Calculated properties

formula	space group	system	functional	remark	average volume per atom [Å3/atom]	experiment
ε-indium(II) selenide	-	uniaxial [0001] strain of +1.6%	LDA	-	28	-
LiNO2	Imm2	-	LDA	-	9	-
ZnSnO3	Amm2	-	HSE06	-	17	-
rhombohedral Ga$_{4}$Al$_{3}$NP$_{6}$	R3m, No. 160	-	PET-MAD-S 1.6 (machine-learned potential)	-	19	-
orthorhombic MgZnTe$_{2}$	Pmn2$_{1}$, No. 31	-	PBEsol	-	31	-
tungstenite (tungsten disulphide)	P6$_{3}$/mmc, No. 194	uniaxial [11$\bar{2}$0] strain of +2%	optB88-vdW	-	19	unstrained WS2 (P63/mmc): volume = 17.68 Å³/atom (diffraction)
L12 Pt$_{3}$Sn	-	+1% isotropic strain within the (111) plane	PBEsol	-	16	unstrained Pt3Sn (Pm-3m): volume = 16.00 Å³/atom (diffraction)
orthorhombic Sc$_{2}$ZnSb	Amm2, No. 38	-	PBEsol	-	21	-
orthorhombic BaPdZn$_{2}$In	Imm2, No. 44	at 2 GPa	PET-MAD-S 1.6 (machine-learned potential)	-	22	-
tetragonal CaYSn$_{2}$	P4/mmm, No. 123	-	MACE-MPA-0 (machine-learned potential)	-	27	-
trigonal HfZr$_{4}$TaN$_{6}$	P3m1, No. 156	-	LDA	-	11	-
cubic Sr$_{3}$YO	Pm$\bar{3}$m, No. 221	-	HSE06	-	33	-
LaAlSe2	Pmn21	-	TM	-	24	-
cubic Y$_{2}$ZnIn	Fm$\bar{3}$m, No. 225	+1% isotropic strain within the (110) plane	HSE06	-	25	-
hexagonal Zr$_{4}$GaC$_{2}$S	P$\bar{6}$m2, No. 187	-	HSE06	-	16	-
rhombohedral K$_{2}$LiP	R3m, No. 160	-	PBEsol	doubtful	30	-
Ba2Au3Pb	Pmm2	-	PBEsol+D3(BJ)	-	27	-
rhombohedral Cd$_{4}$Zn$_{3}$S$_{5}$Te$_{2}$	R3m, No. 160	+0.5% isotropic strain within the (0001) plane	r2SCAN+rVV10	-	25	-
Cs2AgAs	Cmcm	+1.5% biaxial strain in the (001) plane	PBEsol	-	36	-
tetragonal RuPt$_{2}$Zn	I$\bar{4}$m2, No. 119	-	HSE03	-	14	-
orthorhombic As$_{2}$S$_{2}$Se	Pnnm, No. 58	-	r2SCAN	-	23	-
tetragonal Sc$_{2}$RhPd	P4/mmm, No. 123	-	r2SCAN-L	-	17	-
VF5	Cc	at 2 GPa	LDA	-	11	VF5 (Pnma) at ambient pressure: volume = 14.16 Å³/atom (diffraction)
cubic chromium disulfide	Pa$\bar{3}$, No. 205	-	SevenNet-l3i5 (machine-learned potential)	-	16	-
8H-SiC	P63mc	-	PBEsol	-	10	volume = 10.34 Å³/atom (8-layer polytype, diffraction)
Y2PdTe	R3m	-	rev-vdW-DF2	-	27	-
hexagonal SrPdO$_{3}$	P6$_{3}$mc, No. 186	-	PBEsol	-	14	-
rhombohedral La$_{3}$N$_{2}$	R$\bar{3}$m, No. 166	-	vdW-DF3-opt1	-	22	-
cubic Mg$_{3}$ZnO$_{4}$	P$\bar{4}$3m, No. 215	-	SevenNet-0 (machine-learned potential)	-	12	-
tetragonal Au$_{2}$ZnGeTe$_{4}$	I$\bar{4}$, No. 82	-	PBEsol	-	29	-
orthorhombic Si$_{7}$C	Pmm2, No. 25	uniaxial [100] strain of -0.8%	HSE03	-	17	-
tetragonal NbPt$_{4}$	I4/m, No. 87	-	r2SCAN	-	16	-